compound & space group & case & functional & remark & result & lab value \\
\hline
W3Mo & P2/m & -1.6% biaxial strain in the (100) plane & DFT (PBE) & - & volume per atom 15.7 Å3/atom & - \\
ordered SnS$_{1.25}$Se$_{0.75}$ & Cm & under 4 GPa pressure & MACE-MPA-0+D3(BJ) (machine-learned potential) & - & volume per atom 21.5 Å3/atom & - \\
Al1 Cd1 In1 O4 & R3m & - & DFT (PBEsol) & - & frequency of the lowest Γ-point optical mode (negative values denote imaginary frequencies) 68.68 1/cm & - \\
ordered In$_{0.5}$Al$_{0.5}$Sb & R3m & -2% uniaxial strain parallel to [0001] & GW (G0W0 from PBE) & - & calculated energy band gap 0.85 eV & - \\
Hf4 N5 Ru1 & I4/mmm & - & LAK & - & DOS within ~0.2 eV of E$_{F}$ 0.220 states/eV per atom & - \\
Cr1 O9 W2 & Cmmm & - & PET-OMat-S (machine-learned potential) & - & frequency of the lowest Γ-point optical mode (negative values denote imaginary frequencies) -355.7 1/cm & - \\
sodium yttrium sulfide (NaYS$_{2}$) & R$\bar{3}$m & - & DFT (PBEsol) & - & Voigt–Reuss–Hill shear modulus 31.82 GPa; Hill-averaged Young's modulus 78.39 GPa; elastic stiffness coefficient c$_{11}$ 111.3 GPa; elastic stiffness coefficient c$_{12}$ 29.10 GPa; elastic stiffness coefficient c$_{13}$ 25.27 GPa & - \\
ordered Mg$_{0.25}$Zn$_{0.75}$O & Imm2 & - & DFT (PBEsol) & - & ΔE$_{f}$ -1.76 eV per atom & - \\
Mo1 Pt1 S4 & Imma & - & PET-MAD-S 1.6 (machine-learned potential) & - & volume per atom 19.5 Å3/atom & - \\
ordered Ta$_{0.5}$Nb$_{0.5}$Co$_{2}$ & P$\bar{6}$m2 & FM state & DFT (PBEsol) & - & DOS within ~0.4 eV of E$_{F}$ 1.477 states/eV per atom; spin polarization near the Fermi level -7.80 %; max. atomic spin moment m$_{s}$ 0.671 Bohr magnetons & - \\
Fe2 Mn1 & C2/m & - & DFT (PBE) & doubtful: it includes the strain energy of another functional's geometry & ΔE$_{f}$ 0.04 eV per atom & - \\
ordered CdS$_{0.5}$Te$_{0.5}$ & R3m & - & DFT (PBEsol) & - & volume per atom 29.3 Å3/atom & - \\
gallium selenide (GaSe) & - & isolated sheet & HSE03 & - & electron affinity (EA) 3.74 eV & - \\
ordered WS$_{1.5}$Se$_{0.5}$ & Pmm2 & +2% strain along [001], no Poisson relaxation & PBE+D3(BJ) & - & average nearest-neighbor distance 2.433 Å; minimum first-shell distance around Se 2.525 Å; longest Se–neighbour distance in the first coordination sphere 2.544 Å & - \\
ordered Hf$_{0.25}$Zr$_{0.75}$S$_{2}$ & R$\bar{3}$m & - & DFT (PBEsol) & - & volume per atom 18.4 Å3/atom & - \\
HfGa & P-6m2 & - & MACE-MPA-0 (machine-learned potential) & - & frequency of the lowest Γ-point optical mode (negative values denote imaginary frequencies) 79.80 1/cm & - \\
C2 Pb1 Si1 & P3m1 & - & DFT-LDA & - & volume per atom 13.4 Å3/atom & - \\
orthorhombic SiSe2 & Ibam & - & HSE06@PBE & - & calculated minimum direct band gap 2.861 eV & - \\
In4PAs3 & I-42m & - & PBE+D3(BJ) & - & frequency of the lowest Γ-point optical mode (negative values denote imaginary frequencies) 48.72 1/cm & - \\
K1 Mn1 P1 & P4/nmm & - & DFT (PBEsol) & - & volumetric mass density 2.674 g/cm³; average nearest-neighbor distance 2.616 Å; a-axis lattice constant 3.868 Å; c-axis lattice parameter 10.38 Å; mean distance d$_{avg}$ of the 4 nearest atoms from the P site 2.308 Å & a = 4.235 Å (powder, 12 K, neutron diffraction) \\
Al3 In1 N6 Sc2 & Amm2 & - & PET-OMAD-S+D3(BJ) (machine-learned potential) & - & Voigt–Reuss–Hill shear modulus 155.4 GPa; Hill-averaged Young's modulus 382.5 GPa; Poisson's ratio (Voigt–Reuss–Hill average) 0.231; polycrystalline longitudinal sound velocity 9.264 km s⁻¹; v$_{t}$ (polycrystal) 5.481 km s⁻¹; Debye temperature from elastic constants 842.1 K & - \\
Al2 B3 In1 N6 & Cm & - & DFT (PBEsol) & - & volume per atom 9.0 Å3/atom & - \\
S3 Se1 Sn4 Te4 & P3m1 & - & r2SCAN meta-GGA & doubtful: the average over energy may be far from the value at the Fermi level itself, and can even change the other way & DOS within ~0.4 eV of E$_{F}$ 0.317 states/eV per atom & - \\
ordered InSe$_{0.5}$S$_{0.5}$ & P$\bar{6}$m2 & - & PBE+D4 & - & ΔE$_{f}$ -0.53 eV per atom & - \\
La2 O6 Sc1 Y1 & P3m1 & - & DFT (PBEsol) & - & volumetric mass density 6.032 g/cm³; average nearest-neighbor distance 2.271 Å; a-axis lattice constant 3.747 Å; c-axis lattice parameter 11.49 Å; mean distance d$_{avg}$ of the 4 nearest atoms from the Sc site 2.153 Å & - \\
LiBiF6 & R-3 & - & PBE+D3 & doubtful & directional harmonic mean hole mass ⟨1/m$_{h}$*⟩⁻¹ 6.790 m_e & - \\
C2 Si1 Ti1 & P3m1 & -1.2% equibiaxial strain in (0001) & HSE06 hybrid DFT & - & calculated energy band gap 1.64 eV & - \\
C1 N1 Nb1 V1 & P3m1 & - & DFT (PBEsol) & - & volume per atom 9.9 Å3/atom & - \\
Ag1 Cs1 O1 & I4/mmm & initial space group I4/m & DFT (PBE) & - & total energy with respect to the I4/mmm structure -0.01 meV/atom & - \\
Co1 Cs1 F4 Li1 & P4/mmm & - & MACE-MPA-0 (machine-learned potential) & - & volume per atom 17.4 Å3/atom & - \\
ordered Sn$_{0.5}$Ge$_{0.25}$Si$_{0.25}$ & P$\bar{4}$m2 & - & PET-MAD-S 1.6 (machine-learned potential) & - & elastic stiffness coefficient c$_{44}$ 32.00 GPa; Poisson's ratio (Voigt–Reuss–Hill average) 0.304; calculated Vickers hardness (empirical relation) 3.681 GPa; polycrystalline longitudinal sound velocity 4.168 km s⁻¹; v$_{t}$ (polycrystal) 2.212 km s⁻¹; Debye temperature from elastic constants 241.9 K & - \\
ordered W$_{0.5}$Mo$_{0.5}$ & C2/m & +0.5% uniaxial strain parallel to [010] & EAM (force field) & - & strain-induced change in total energy 0.442 meV/atom; σ$_{uniaxial}$ (tensile > 0) 1.792 GPa & - \\